Computed values

r²SCAN+rVV10 run on YSb3Se6 (space group P21/m), no spin finished: calculated bandgap energy = 1.0 eV
DD-RSH-CAM run on ilmenite magnesium titanate finished: calculated bandgap energy = 6.8 eV [experimental value: band gap = 3.7 eV (298 K)]
G0W0 with spin-orbit coupling run on BiNbO4 (space group I41/a) finished: calculated bandgap energy = 4.0 eV [experimental value: BiNbO4 (phase not stated): band gap = 3.5 eV]
HSE06 hybrid DFT run on monoclinic hafnium oxide (space group P21/c) finished: calculated bandgap energy = 5.7 eV [experimental value: band gap = 5.7 eV (monoclinic)]
r²SCANh run on Sr7Cu16VSi8Se32 (space group P1) finished: calculated bandgap energy = 2.0 eV
HSE06 hybrid DFT run on La2ZnO4 (space group Cmce) finished: calculated bandgap energy = 3.1 eV
DD-r²SCANH with spin-orbit coupling run on LiGaCl4 (space group P21/c) finished: calculated bandgap energy = 8.2 eV
TASK run on GeSe2 (space group Fdd2) finished: calculated bandgap energy = 2.5 eV [experimental value: GeSe2 (P21/c): band gap = 2.74 eV (at an unstated temperature)]
HSE06 hybrid DFT run on Mg2Zn2Te3Se (space group C2) finished: calculated bandgap energy = 2.7 eV
r2SCAN meta-GGA run on m = 4 monophosphate tungsten bronze W2O4(PO4) finished: calculated bandgap energy = 0.0 eV
optB88-vdW run on Cr5Se8 (space group C2/m) finished: calculated bandgap energy = 0.0 eV
HSE06 hybrid DFT run on Rb2Te2 (space group Pbam) finished: calculated bandgap energy = 1.6 eV
HSE06 hybrid DFT run on AgSbTeO2F6 (space group P21/c) finished: calculated bandgap energy = 3.9 eV
HSE06 hybrid DFT run on scheelite-type barium molybdate (space group I41/a) finished: calculated bandgap energy = 5.6 eV [experimental value: optical gap = 4.47 eV (scheelite, powder, ball-milled 30 min at 850 rpm, crystallite size 27 nm, UV-Vis absorption)]
HSE06 hybrid DFT run on Ca2VO3 (space group P-3m1) finished: calculated bandgap energy = 3.1 eV
HSE06 hybrid DFT run on SrNdAlO4 (space group I4mm) (remark: 4f levels left out) finished: calculated bandgap energy = 4.8 eV
r²SCANh run on AgIn2SbTe2 (space group I-4m2) finished: calculated bandgap energy = 0.6 eV
r²SCAN+rVV10 run on 2H-vanadium disulfide finished: calculated bandgap energy = 0.1 eV
G0W0 with spin-orbit coupling run on monoclinic SrBiO3 finished: calculated bandgap energy = 1.2 eV
an optimally tuned hybrid with spin-orbit coupling run on Zr7TiO8Se8 (space group R3) finished: calculated bandgap energy = 2.5 eV
HSE06 hybrid DFT run on BiGeTe3 (space group R-3) finished: calculated bandgap energy = 0.6 eV
HSE06 hybrid DFT run on Sc3BO6 (space group Pnma) finished: calculated bandgap energy = 6.1 eV
r2SCAN meta-GGA run on Y6C2N (space group C2/m), no spin finished: calculated bandgap energy = 0.0 eV
HSE06 hybrid DFT run on Ba(O2)2 (barium superoxide) (space group C2/c) finished: calculated bandgap energy = 0.2 eV